- molybdenum diphosphide (MoP2) (space group C2/m), -3% biaxial strain in the (001) plane: hybrid DFT (HSE06) volume 13.7 Å³/atom
- VTi2C2 (space group R-3m): MS1 density of electronic states g(E) within roughly 0.2 eV on either side of the Fermi level 0.753 states/eV per atom
- ZrRb2ClI3Br2 (space group Cm): hybrid DFT (HSE06) volume 41.0 Å³/atom
- AuRb5I4 (space group I4/mmm), +0.5% biaxial strain in the (001) plane: hybrid DFT (HSE06) theoretical Eg 3.53 eV
- Cs2SnCd2Te4 (space group C2/m): hybrid DFT (HSE06) aggregate shear-wave velocity VS 1.460 km s⁻¹, Debye temperature (elastic) 142.3 K
- PtHf2S4Se2 (space group P3m1): HSE06+D3(BJ) (remark: without LO-TO splitting) highest Γ-point phonon frequency 347 cm⁻¹
- CrWTa4 (space group P4/mmm): HSE12 volume 16.6 Å³/atom
- Sr3VPO8 (space group R3m): PBE0 theoretical min. direct gap 6.501 eV
- GaNi3Ba2 (space group Pmm2): BEEF-vdW volume 24.4 Å³/atom
- Ag3SbO4 (space group P-43n), +2% uniaxial strain along [110]: DFT-PBEsol volume 15.0 Å³/atom
- NaY2AgSe4 (space group P2/m), -3% uniaxial strain along [010], other dimensions held: hybrid DFT (HSE06) theoretical Eg 2.25 eV
- CoTi2 (space group I4/mmm), at 8 GPa: DFT (LDA) net magnetization 0.00 Bohr magnetons per atom
- LiYPdSi (space group F-43m): BEEF-vdW ΔHf -0.66 eV per atom
- MgCd2ZnSe4 (space group P-42m): DFT-PBEsol (remark: doubtful) average electronic part of the relative permittivity 6.790, average lattice thermal conductivity at room temperature 6.135 W/mK, κ_lat ⊥ c at room temperature 6.421 W/mK, κph ∥ c at room temperature 5.564 W/mK, directionally averaged lattice thermal conductivity at room temperature without isotope scattering 6.278 W/mK, long-wavelength refractive index n∞ averaged over polarisation directions 2.606
- beta-NaFeO2-type zinc germanium dinitride: PET-MAD-S 1.6 (machine-learned potential) volume 11.3 Å³/atom; vs experiment: volume = 11.40 Å³/atom (diffraction)
- Ta2ZrC (space group Cmmm), +2% biaxial strain in the (001) plane, other dimensions held: DFT (LDA) density of electronic states g(E) within roughly 0.2 eV on either side of the Fermi level 0.598 states/eV per atom, average Fermi velocity 3.260 10⁵ m/s
- Pd2ZrLa (space group P4/mmm): MACE-MPA-0 (machine-learned potential) softest optical mode frequency at q = 0 (negative if unstable) 48.65 cm⁻¹
- CuPt2Zr (space group I4/mmm): vdW-DF3-opt2 density of electronic states g(E) within roughly 0.2 eV on either side of the Fermi level 0.389 states/eV per atom, average Fermi velocity 5.456 10⁵ m/s
- SnY2Se4 (space group C2/m): DFT (LDA) G_Hill 22.28 GPa, Young's modulus (Voigt–Reuss–Hill average) 57.74 GPa, Poisson's ratio (Hill) 0.296, longitudinal sound speed in the polycrystalline material 3.833 km s⁻¹, aggregate shear-wave velocity VS 2.064 km s⁻¹
- In3Sc2YSe6 (space group C2/m): DFT (r2SCAN) ρ_calc 5.203 g/cm3, average nearest-neighbor distance ⟨dNN⟩ 2.863 angstrom, lattice parameter a 6.927 angstrom, b lattice parameter 11.98 angstrom, cell parameter along the c axis 8.007 angstrom, interaxial angle β in the conventional cell 106.7 deg
- Ni2SnSb (space group P-6m2): hybrid DFT (HSE06) bulk modulus 129 GPa
- Sc4RhIn (space group P4/mmm): DFT (r2SCAN) ΔHf -0.55 eV per atom
- L12 Ni3Ge (space group Pm-3m), +0.8% uniaxial strain along [111]: DFT (LDA) (remark: without LO-TO splitting) highest Γ-point phonon frequency 306 cm⁻¹
- Cu2KAs2 (space group I4/mmm): hybrid DFT (HSE06) ΔHf -0.25 eV per atom
- MnLaAsO6 (space group P312), on the lattice of LaMnSbO6: DFT-PBEsol net magnetization 0.33 Bohr magnetons per atom
- Ge3Si2C (space group P3m1), -1% biaxial strain in the (10-10) plane: hybrid DFT (HSE06) volume 17.9 Å³/atom
- In2Bi2Se5 (space group P-3m1): r2SCAN+D3(BJ) (remark: without LO-TO splitting) highest Γ-point phonon frequency 173 cm⁻¹
- MoW4 (space group Fmmm), +1.6% uniaxial strain along [010]: DFT (r2SCAN) volume 16.0 Å³/atom
- Ta3HfCN3 (space group Amm2): TM density of electronic states g(E) within roughly 0.2 eV on either side of the Fermi level 0.298 states/eV per atom
- MoZn3O6 (space group R3): RS-DDH theoretical Eg 3.43 eV
- GaInCu2 (space group P4/mmm): MACE-MPA-0 (machine-learned potential) softest optical mode frequency at q = 0 (negative if unstable) 65.46 cm⁻¹
- Ag3Rb3Sb2 (space group R-3m): OFR2 electron band mass 0.32 m0